DFT results

## ordered W0.75Mo0.25S2 in #8, 2D slab, 1 layer
PBE+D3(BJ) results
valence band maximum below the vacuum level: 5.71 eV

## Mg2SiGeN4 in Pc
PBE results
electron effective mass: 0.30 mₑ

## NiSi2 in Fm-3m, (111) surface, 6.2 Å film
LDA results
⟨dNN⟩: 2.294 Å
film thickness measured between the outermost atomic centers: 4.372 Å
min. internuclear distance: 2.293 Å

## ordered SnS1.5Se0.5 in #11
PET-OMAD-S+D3(BJ) (machine-learned potential) results
heat of formation: -0.53 eV atom⁻¹

## AlCu in #166, neutral V_{Al} defect, 32-atom cell, Al-rich
PBE results
E_form: 1.12 eV

## ordered W0.5Mo0.5O2 in #8
LDA results
volume per atom: 10.8 A^3/atom

## PtSeS in P21/c
PBE results
remark: doubtful: it relaxed to a cell whose proportions differ from the given one's by over 8%
volume per atom: 24.2 A^3/atom

## L10 MnGa, (110)-oriented surface, 7.7 Å film
r²SCAN results
electron work function: 4.56 eV

## BeCd4Zn3Te8 in Pm
HSE06@PBE results
calculated widest band gap in the vicinity of the Fermi level: 1.940 eV
calculated electronic gap between occupied and empty levels: 1.940 eV

## HfO2 in P-3m1, F substituting for O, 1 in 18
PBE+D3(BJ) results
energy of substitution: 1.68 eV

## fcc Ca in Fm-3m
PW91 results
volume per atom: 41.9 A^3/atom
expt.: volume = 43.93 Å³/atom (298 K, diffraction)

## Li2ScInO4 in #119
PBE results
harmonic mean of the directional hole effective masses: 0.866 mₑ

## Ta3Pb3Se4S2 in P321
LDA results
ρ_calc: 9.560 g/cm^3
⟨dNN⟩: 2.603 Å
lattice parameter along the a axis: 5.822 Å
unit-cell parameter c: 9.139 Å
average distance between Se and its 3 nearest neighbours: 2.568 Å
average distance between S and its 3 nearest neighbours: 2.443 Å

## Si9C in #44
Tersoff (force field) results
minimum optical phonon frequency ω_min at the Γ point (imaginary modes negative): 131.8 cm-1

## ordered Ge0.875Si0.125 in #156, neutral V_{Si} defect, 32-atom cell
r²SCAN results
total spin magnetic moment of the cell: 0.000 μ_B
maximum spin magnetic moment on a single atom: 0.000 μ_B

## BaSrBi in #139
PBEsol results
remark: without LO-TO splitting
highest-frequency Γ mode without LO–TO splitting: 111 cm-1

## FeB-type TiSi, (100)-oriented surface, 6.5 Å film
PBE results
electron work function: 2.97 eV

## Ga6Se5S, As_{Se} defect (site 5 of 5) in a sheet, 1 in 15
r²SCAN results
remark: doubtful
conduction band minimum below the vacuum level: 5.45 eV

## FeCo4 in #139, (110)-oriented surface, 7.1 Å film
PBE results
⟨dNN⟩: 2.440 Å
film thickness measured between the outermost atomic centers: 5.335 Å
min. internuclear distance: 2.418 Å

## ordered Hf0.5Ti0.5Si2 in #38
PBE results
electronic density of states near the Fermi level (within about 0.4 eV): 0.272 states/eV per atom

## A15 Ti3Au
MS2 results
electronic density of states near the Fermi level (within about 0.4 eV): 1.060 states/eV per atom

## Sn4As3 in #166, (10-11)-oriented surface, 10.6 Å film
r²SCAN results
electron work function: 4.58 eV

## spinel CdGa2O4 in Fd-3m, neutral Cd vacancy, 28-atom cell, from the pure elements
LDA results
remark: doubtful: it includes the strain energy of another functional's geometry
E_form: 6.13 eV

## CsKPt4Se6 in R3m
PBE results
remark: doubtful: it includes the strain energy of another functional's geometry
mixing energy relative to CsPt2Se3 and KPt2Se3 in the R-3m structure: 2.658 meV/atom

## GeSi2N4 in #11
HSE06@PBE results
calculated Eg: 5.21 eV

## Ta2Nb2CN3 in #156
PBE results
heat of formation: -0.95 eV atom⁻¹

## Ga2NAs in P3m1, (11-20) surface, 7.3 Å film
PBE results
⟨dNN⟩: 2.054 Å
film thickness measured between the outermost atomic centers: 6.712 Å
min. internuclear distance: 1.883 Å

## zinc-blende GaN in #216
Tersoff (force field) results
volume per atom: 11.4 A^3/atom
expt.: GaN (P63mc): volume = 11.52 Å³/atom (diffraction)

## KBiS2 in #166, (11-20)-oriented surface, 4.2 Å film
r²SCAN results
valence band maximum below the vacuum level: 4.65 eV

## ordered In0.5Ga0.5Se in #12
PBE+D3(BJ) results
calculated Eg: 0.68 eV

## TaWN2 in #8, (010)-oriented surface, 4.5 Å film
PET-OMat-S (machine-learned potential) results
surface energy: 1.28 J/m^2

## ZnSe, (110) film, about 10 Å thick, with S for the outermost Se
PBE+D3 results
valence band maximum below the vacuum level: 5.72 eV